Task: estimate the r2SCAN+rVV10 result for V_I (q = 0) (next to 2 Ga and 1 Y) in YGaI4 (space group C2/m) (36-atom supercell, referenced to the pure elements) (remark: doubtful).
Answer: formation enthalpy 3.21 eV

Q: What does EAM (force field) give for Au5Ag6Cu (space group Immm)?
A: The compression modulus is 138 GPa.

Task: estimate the N12 result for Ga_Al (4-fold site) in PdAl4Si (space group R-3m) (1 out of 16) (remark: doubtful).
Answer: energy of substitution -0.03 eV

Q: What does HSE06 give for V_Ir (q = 0) in Zr4IrPt (space group P4/mcc) (24-atom supercell) (remark: doubtful: the average over energy may be far from the value at the Fermi level itself, and can even change the other way)?
A: The density of states N(E) averaged over approximately E_F ± 0.4 eV is 0.913 states/eV per atom.

Task: estimate the HSE06 result for the (001) face of Gd2ZrO5 (space group Cmcm) (film thickness 16.3 Å).
Answer: theoretical band gap E_g 3.91 eV

Task: estimate the PBEsol result for Hf_Cr (q = 0) in HfTi3CrC5 (space group R3m) (40-atom supercell, referenced to the pure elements).
Answer: formation enthalpy -1.46 eV

Q: What does LDA give for C_O (site 3 of 3) in thortveitite-type In2Si2O7 (1 out of 28)?
A: The net spin magnetisation per cell is 2 Bohr magnetons and the largest atomic spin magnetic moment is 1.450 Bohr magnetons.

Task: estimate the LDA result for a neutral P interstitial in Ga4Al3P3As4 (space group R3m) (42-atom cell, from the pure elements) (remark: doubtful: it includes the strain energy of another functional's geometry).
Answer: formation enthalpy 2.55 eV

Task: estimate the HSE06 result for Ca_Ba (10-fold site) in Ba3SiO5 (space group I4/mcm) (1 out of 12) (remark: doubtful: the cell isn't fully relaxed).
Answer: theoretical width of the largest electronic gap close to E_F 5.321 eV and theoretical energy separation between the highest filled and lowest empty states 5.321 eV

Task: estimate the PBEsol result for As_N (next to 1 P) in Zn2PN3 (space group Cmc2_1) (1 out of 18).
Answer: theoretical width of the largest electronic gap close to E_F 1.760 eV and theoretical energy separation between the highest filled and lowest empty states 1.760 eV
Experiment gives Zn2PN3 (Cmc21) an optical gap of 3.7 eV (at an unstated temperature, by diffuse reflectance spectroscopy, on a powder).

Q: What does PBEsol give for Ca_Sr in BaSr2Pd (space group Cmcm) (1 out of 12)?
A: The energy of substitution is -0.03 eV.

Task: estimate the LDA result for Fe_Ge (q = 0) (site 2 of 3) in MgFe6Ge6 (space group P6/mmm) (39-atom supercell).
Answer: density of states N(E) averaged over approximately E_F ± 0.4 eV 0.711 states/eV per atom, spin polarisation near the Fermi level -27.09 %, net spin magnetisation per cell 37.26 Bohr magnetons and largest atomic spin magnetic moment 3.028 Bohr magnetons